When Cs2KNaOI2 in Immm (-1.2% biaxial strain in the (001) plane) is calculated with DFT-HSE06, the calculated energy band gap is 2.82 eV.
When 1T-HfSe2 in P-3m1, no. 164 is calculated with DFT (LDA), the volume is 23.4 Å³/atom.
We ran DFT-HSE06 on paramontroseite VO2 in Pnma, no. 62 (biaxially strained by +1% in the (001) plane) and found that its volume is 10.8 Å³/atom. In the lab, unstrained VO2 (Pnma) shows a volume of 11.21 Å³/atom (diffraction).
We ran DFT-r2SCAN on 3R-TaSe2 in R3m, no. 160 (applied [1-100]–[11-20] shear of +4.5%) and found that its DOS within ~0.2 eV of E_F is 0.751 states/eV per atom and its avg. Fermi velocity v_F is 2.769 10⁵ m/s.
When trigonal CdHg3Bi4As4 in P3m1, no. 156 is calculated with DFT-r2SCAN, the DOS within ~0.4 eV of E_F is 0.283 states/eV per atom, the highest Gamma-point phonon wavenumber of the calculated cell is 163.8 cm^-1 and the ΔH_mix relative to HgBiAs (P3m1) and CdBiAs (P3m1) is 6.617 meV atom⁻¹.
When tetragonal B7N4As3 in I-4m2, no. 119 is calculated with r2SCAN+rVV10, the calculated energy band gap is 0.26 eV.
We ran DFT-PBEsol on rocksalt BaO (biaxially strained by -2.4% in the (001) plane) and found that its volume is 20.1 Å³/atom.
When purple plague (AuAl2) is calculated with SOGGA, the DOS within ~0.2 eV of E_F is 0.302 states/eV per atom and the avg. Fermi velocity v_F is 10.95 10⁵ m/s.
We ran MACE-MPA-0 (machine-learned potential) on trigonal Nb6CN2 in P-31m, no. 162 and found that its volume is 13.9 Å³/atom.
We ran DFT-r2SCAN on Mg2Hf3Cu in P4/mmm and found that its DOS within ~0.2 eV of E_F is 1.017 states/eV per atom, its isotropically averaged Drude plasma energy is 4.461 eV, its bare in-plane plasma frequency ω_p,ab is 5.258 eV, its c-axis Drude plasma frequency is 2.095 eV, its direction-averaged resistivity scaling figure of merit (ρ_0λ) is 10.68 10⁻¹⁶ Ω m² and its ρλ figure of merit for basal-plane transport is 7.609 10⁻¹⁶ Ω m².
We ran DFT-PBEsol on Ca2MgPd2 in Immm (+0.8% biaxial strain in the (001) plane) (remark: without LO-TO splitting) and found that its highest phonon wavenumber at q = 0 (without LO–TO splitting) is 278 cm^-1.
When trigonal SrZnS2O8 in P-3m1, no. 164 is calculated with DFT-HSE06 (remark: without LO-TO splitting), the highest phonon wavenumber at q = 0 (without LO–TO splitting) is 1227 cm^-1.
We ran DFT (LDA) on cubic RbLiS in F-43m, no. 216 and found that its volume is 27.5 Å³/atom. Experiment gives RbLiS (P4/nmm) a volume of 23.67 Å³/atom (diffraction).
We ran DFT-r2SCAN on tetragonal Ca2Mg3InZn6 in I4mm, no. 107 and found that its DOS within ~0.4 eV of E_F is 0.343 states/eV per atom and its highest Gamma-point phonon wavenumber of the calculated cell is 240.7 cm^-1.
When CrFe2ScN in P4/mmm is calculated with DFT-PBEsol, the net spin moment is 0.29 μB per atom.
We ran MACE-MPA-0 (machine-learned potential) on rhombohedral BaPt3 in R-3m, no. 166 (-3% [11-20] uniaxial strain) and found that its E_strain is 13.64 meV atom⁻¹ and its axial stress under uniaxial loading (tensile positive) is -5.801 GPa.